Calculated properties

1. ZnCd3Sb4P4 [P1]: DFT-PBEsol volume 24.7 Å³ per atom
2. Pb2CdSSe2 [Imm2]: DFT (LDA) volume 24.5 Å³ per atom
3. LiMgAu2 [Cmmm]: MACE-MPA-0 (machine-learned potential) volume 16.7 Å³ per atom
4. HfTi2Rh3Ni2B [No. 38]: MACE-MPA-0 (machine-learned potential) volume 13.4 Å³ per atom
5. calcia (CaO), -1% biaxial strain in the (110) plane: DFT-r2SCAN volume 13.7 Å³ per atom; vs experiment: unstrained CaO (Fm-3m): volume = 13.92 Å³/atom (300 K, diffraction)
6. cadmium hafnate (CdHfO3) [No. 148]: DFT (LDA) volume 12.6 Å³ per atom
7. GeBiO2I [I4mm]: DFT-r2SCAN volume 20.7 Å³ per atom
8. zirconium molybdenum carbide (Zr2Mo2C3) [No. 166]: HISS volume 12.4 Å³ per atom
9. Ca-Pd-Zn-Al compound CaPd3ZnAl [No. 10]: PET-OMat-S (machine-learned potential) volume 18.0 Å³ per atom
10. Ta2CO [P-3m1]: DFT-HSE06 volume 11.2 Å³ per atom
11. Si3Se4 [Pbam], -1.6% uniaxial strain along [010]: DFT-r2SCAN volume 21.7 Å³ per atom
12. barium zinc oxide (BaZnO2) [No. 166]: LDA+U volume 20.5 Å³ per atom; vs experiment: BaZnO2 (P3121): volume = 17.00 Å³/atom (diffraction)
13. magnesium cadmium tin antimonide (MgCdSn2Sb4) [No. 82]: DFT-HSE06 volume 34.8 Å³ per atom
14. InGa3As2Sb2 [No. 160]: PET-OMat-S (machine-learned potential) volume 28.5 Å³ per atom
15. hafnium dioxide (HfO2) [No. 164]: rev-vdW-DF2 volume 13.9 Å³ per atom; vs experiment: HfO2 (P21/c): volume = 11.53 Å³/atom (diffraction)
16. Ag-In compound Ag6In [No. 12]: DFT-PBEsol volume 17.3 Å³ per atom